First-principles data

DFT-HSE06 predicts that BaBi2Nb2O9 (barium bismuth niobate) (space group I4/mmm, no. 139) has a volume per atom of 14 A^3/atom.
DFT-r2SCAN gives RbTiF4 (space group Imma, no. 74) a volume per atom of 18 A^3/atom.
DFT-r2SCAN gives Ti3Pd3BeSi2 (space group P-62m, no. 189) a volume per atom of 14 A^3/atom.
DFT-PBE gives Li12Al2Si3 (space group R-3m, no. 166) a volume per atom of 15 A^3/atom.
rev-vdW-DF2 predicts that GeH2Br2 (dibromogermane) (space group C2/c, no. 15) has a volume per atom of 24 A^3/atom.
DFT-r2SCAN predicts that Ba3Pb5O12 (space group R3, no. 146) has a volume per atom of 16 A^3/atom.
DFT-r2SCAN gives BaLu2ZnO5 (space group P4/mbm) a volume per atom of 13 A^3/atom.
r2SCAN+rVV10 predicts that BaSiOS2 (space group Ama2) has a volume per atom of 24 A^3/atom.
r2SCAN+rVV10 predicts that HgIn2Te2 (space group C2/m, no. 12) has a volume per atom of 36 A^3/atom.
r2SCAN+rVV10 gives AcSbTe (space group Pnma, no. 62) a volume per atom of 34 A^3/atom.
DFT-r2SCAN predicts that K3LiGeO4 (space group C2, no. 5) has a volume per atom of 17 A^3/atom.
HSEsol predicts that alpha-cadmium indium selenide has a volume per atom of 28 A^3/atom.
DFT-r2SCAN gives Lu2B3C3 (space group Pmc21, no. 26) (non-spin-polarized) a volume per atom of 10 A^3/atom.
r2SCAN+rVV10 predicts that SrGa3Te4 (space group P-3m1, no. 164) has a volume per atom of 34 A^3/atom.
DFT-r2SCAN predicts that Li2TiN2 (space group P42/nmc, no. 137) has a volume per atom of 10 A^3/atom.
vdW-DF-cx predicts that CuI (copper iodide) (space group Pmm2, no. 25) has a volume per atom of 26 A^3/atom. When CuI (F-43m) is measured, the volume is 27.74 Å³/atom (diffraction).
r2SCAN+U predicts that brownmillerite La2Co2O5 has a volume per atom of 14 A^3/atom.
DFT-r2SCAN predicts that CsLi4Au (space group I4/mcm, no. 140) has a volume per atom of 31 A^3/atom.
DFT-r2SCAN gives GdNi12B6 (space group R-3m, no. 166) a volume per atom of 10 A^3/atom.
DFT-r2SCAN predicts that AgBa2TaO6 (space group Fm-3m, no. 225) has a volume per atom of 14 A^3/atom.
DFT-r2SCAN predicts that PbTh(BO3)2 (space group R-3) has a volume per atom of 14 A^3/atom.
r2SCAN+rVV10 gives Li2Sr2C6Se3 (space group P-3m1) a volume per atom of 18 A^3/atom.
DFT-PBE predicts that Li2Ca5Ag (space group P4/mmm, no. 123) has a volume per atom of 32 A^3/atom.
DFT-r2SCAN gives CsK4Br5 (space group I4/mmm) a volume per atom of 39 A^3/atom.